Simulation summary

PET-OMat-S (machine-learned potential) gives AlF6Y [Fm-3m, no. 225] a cell volume per atom of 16.1 Å³/atom.
DFT-PBEsol predicts that InSb-IV [Cmcm, no. 63] (+2.4% uniaxial strain along [100], other dimensions held) has a lowest optical phonon frequency at Γ (imaginary shown as negative) of 17.05 1/cm.
DFT-PBEsol predicts that CNNbZr [P2_1/m, no. 11] has an elastic Debye temperature θ_D of 708.3 K.
DFT (r2SCAN) gives CuMgY2 [Cmmm, no. 65] a unit-cell edge length a of 4.956 Å, a unit-cell parameter b of 4.966 Å, a lattice parameter c of 7.938 Å, a ρ of 4.516 g cm⁻³, an average nearest-neighbor distance ⟨d_NN⟩ of 3.086 Å and an average nearest-neighbor distance around Cu (CN = 8) of 2.989 Å.
DFT-PBEsol gives Al3As2CuSe2 [P-4m2, no. 115] a lowest optical phonon frequency at Γ (imaginary shown as negative) of 56.23 1/cm.
PET-OMat-S (machine-learned potential) gives rhombohedral BaO3Ti [R3m, no. 160] a cell volume per atom of 13.6 Å³/atom. When it is measured, the volume is 12.84 Å³/atom (diffraction).
OFR2 gives CN3Nb2V2 [P4mm, no. 99] (on the lattice of Ti2Nb2CN3) a theoretical band gap of 0.00 eV.
r2SCAN+D3(BJ) gives As4Se3 [R-3m, no. 166] a cell volume per atom of 22.7 Å³/atom.
DFT (r2SCAN) predicts that B2 AuZn has an E_f of -0.22 eV/atom. Measurements on it find a formation enthalpy of -46.1 kJ/mol (298 K).
r2SCAN+rVV10 predicts that Cs2H6IrK [Fm-3m, no. 225] has an E_f of -0.46 eV/atom.
DD-RSH-CAM predicts that layered antiperovskite Li7O2Br3 [I4/mmm] has a theoretical band gap of 7.67 eV.
hybrid DFT (HSE06) gives HKSn [Ama2, no. 40] a theoretical band gap of 0.95 eV.
DFT (r2SCAN) predicts that AuCa2Mg [P4/mmm, no. 123] (on the lattice of Ca2AuAg) has an electronic density of states near the Fermi level (within about 0.2 eV) of 0.732 states/eV per atom, a mean carrier speed at the Fermi energy of 5.169 10⁵ m/s, a ħω_p (directional average) of 5.464 eV, an ab-plane unscreened plasma frequency of 5.559 eV, a Drude ħω_p (c-axis component) of 5.269 eV and a ρ × λ (directional average) of 11.44 10⁻¹⁶ Ω m².
DFT (LDA) predicts that Al3Bi3Ga2P2 [R3m, no. 160] (remark: doubtful: it includes the strain energy of another functional's geometry) has an E_f of -0.05 eV/atom.
DFT (LDA) gives Pd2CuIn [P4/mmm] a cell volume per atom of 14.6 Å³/atom.
hybrid DFT (HSE06) gives ScGe [Cmcm] (-0.8% biaxial strain in the (001) plane) a theoretical band gap of 0.00 eV.